Computed values

[PW91] Pb3Si2C (I-4m2): mean density of states in a window of roughly ±0.2 eV centred on EF = 0.245 states/eV per atom
[GGA-PBEsol] Be-Sc compound Be5Sc (P6/mmm), -1% isotropic strain within the (0001) plane: mean density of states in a window of roughly ±0.2 eV centred on EF = 0.286 states/eV per atom
[WC] Pt-Ag-Cu-Al compound PtAgCuAl (Pmmm): mean density of states in a window of roughly ±0.2 eV centred on EF = 0.383 states/eV per atom, average Fermi velocity = 6.968 10⁵ m/s
[GGA-PBEsol] platinum palladium silicide PtPdSi (Amm2), under biaxial strain of +1.6% in the (001) plane, other dimensions fixed: mean density of states in a window of roughly ±0.2 eV centred on EF = 0.226 states/eV per atom, elastic strain energy = 9.914 meV/atom, half-trace of the in-plane stress tensor (compression negative) = 6.765 GPa
[GGA-PBEsol] Hf (Fm-3m): mean density of states in a window of roughly ±0.2 eV centred on EF = 1.425 states/eV per atom, average Fermi velocity = 4.768 10⁵ m/s, shear modulus (VRH average) = 48.12 GPa, polycrystalline Young's modulus (Hill) = 125.7 GPa, C11 = 146.4 GPa, C12 = 89.26 GPa; vs experiment: Hf (P63/mmc): shear modulus 54.7 GPa (298 K, ultrasonic interferometry), Young's modulus 141 GPa (293 K)
[WC] tin ruthenium arsenide SnRuAs2 (R3m): mean density of states in a window of roughly ±0.2 eV centred on EF = 0.604 states/eV per atom, average Fermi velocity = 4.732 10⁵ m/s
[r²SCAN] CeMg2Si2-type BaPd2As2: mean density of states in a window of roughly ±0.2 eV centred on EF = 0.303 states/eV per atom
[GGA-PBEsol] CoPtNi2 (Pmm2): mean density of states in a window of roughly ±0.2 eV centred on EF = 1.328 states/eV per atom, average Fermi velocity = 2.200 10⁵ m/s, spin polarization around the Fermi energy = -71.39 %, maximum spin magnetic moment on a single atom = 1.887 μ_B
[GGA-PBE] Ca-Mn-Pb compound CaMnPb2 (I4/mmm) (remark: not the ground state): mean density of states in a window of roughly ±0.2 eV centred on EF = 0.822 states/eV per atom, spin polarization around the Fermi energy = -29.76 %, maximum spin magnetic moment on a single atom = 3.733 μ_B
[MS2] Nb4N2O (P-6m2): mean density of states in a window of roughly ±0.2 eV centred on EF = 0.446 states/eV per atom
[revTPSS] yttrium ruthenium silicide YRu3Si2 (P6/mmm), -0.5% isotropic strain within the (11-20) plane: mean density of states in a window of roughly ±0.2 eV centred on EF = 0.889 states/eV per atom
[SCAN] Ir-Ag-Ga compound IrAgGa6 (P-6m2), under an applied pressure of 2 GPa: mean density of states in a window of roughly ±0.2 eV centred on EF = 0.353 states/eV per atom